First-principles data

As measured, unstrained Pd5Ca (P6/mmm) has a volume of 16.15 Å³/atom (diffraction). DFT (PBEsol) gives Pd<sub>5</sub>Ca [No. 191] ((0001) biaxial strain, ε = +1.6%) a volume of 18 A^3/atom.
DFT (PBE) predicts that ordered Sc<sub>0.5</sub>In<sub>0.5</sub>N [No. 59] has a volume of 12 A^3/atom.
r2SCAN meta-GGA gives ScLaGe [No. 139] an average DOS within approximately ±0.2 eV of the Fermi level of 1.185 states/eV per atom.
PBE+D3(BJ) predicts that MgAl2SnO6 [P-3m1] (-2% biaxial strain in the (0001) plane) has an energy difference ΔE with respect to the unstrained lattice of 10.03 meV per atom and a ⟨σ<sub>∥</sub>⟩ (tension positive) of -7.200 GPa.
DFT (PBEsol) gives ordered Ge<sub>1.5</sub>Si<sub>1.5</sub>N<sub>4</sub> [No. 174] a volume of 11 A^3/atom.
PET-OMAD-S (machine-learned potential) predicts that divanadium carbide (V<sub>2</sub>C) [No. 164] has a Hill shear modulus of 87.10 GPa, an E<sub>VRH</sub> of 230.6 GPa, a C<sub>11</sub> of 426.9 GPa, a C<sub>12</sub> of 115.0 GPa, a C<sub>13</sub> of 113.9 GPa and a C<sub>33</sub> of 421.6 GPa.
GFN1-xTB (tight binding) predicts that MoSeS [P-6m2] (remark: doubtful: it relaxed to a cell whose proportions differ from the given one's by over 8%) has a harmonic mean of the directional hole effective masses of 1.208 mₑ.
revTPSS gives Sr2HfTiO6 [I4/m] (remark: doubtful: it includes the strain energy of another functional's geometry) a formation energy of -3.3 eV atom⁻¹.